DFT results

SrZnO2 [R-3m], -2% biaxial strain in the (10-10) plane; DFT (PBEsol); mean atomic volume 18.1 Å3/atom; vs measured: unstrained SrZnO2 (Pnma): volume = 13.90 Å³/atom (diffraction)
LaLuS2 [R3m]; DFT (PBEsol); density of states within about 0.2 eV of the Fermi energy 0.313 states/eV per atom; VRH shear modulus G 53.10 GPa; Young's modulus (Voigt–Reuss–Hill average) 133.6 GPa; C11 145.3 GPa; C12 48.72 GPa; C13 71.91 GPa
KInSe [Cmcm]; HSE06 hybrid DFT (remark: without LO-TO splitting); highest optical phonon frequency at Γ 189 cm^-1
In2ZnSiTe4 [I-42m]; AM05+SOC (remark: doubtful: it includes the strain energy of another functional's geometry); heat of formation -0.16 eV atom⁻¹
AuSnSb [F-43m]; r2SCAN meta-GGA; mean atomic volume 26.1 Å3/atom
Mg3CdS4 [P-4m2]; PET-OMAD-S (machine-learned potential); wavenumber of the lowest-lying optical phonon at the Brillouin zone centre (negative if imaginary) 58.18 cm^-1
Ta2Mo2C3 [R3m]; r2SCAN+rVV10; density of states within about 0.2 eV of the Fermi energy 0.444 states/eV per atom
Ga5N2As2Sb [R3m]; BEEF-vdW (remark: doubtful: differences from other cells or methods may come from unequal k-meshes, smearings or other settings); wavenumber of the lowest-lying optical phonon at the Brillouin zone centre (negative if imaginary) 21.17 cm^-1
AuPbAs [P3m1]; r2SCAN+rVV10 (remark: doubtful); mean Fermi velocity ⟨v_F⟩ 9.889 10⁵ m/s
Si3C2Ge [Cm]; HSE06 hybrid DFT; density of states within about 0.4 eV of the Fermi energy 0.120 states/eV per atom
HfMoC2 [P6_3/mmc]; DFT (PBEsol); theoretical energy gap 0.00 eV
NbCo5 [Cmmm]; r2SCAN meta-GGA; mean atomic volume 11.7 Å3/atom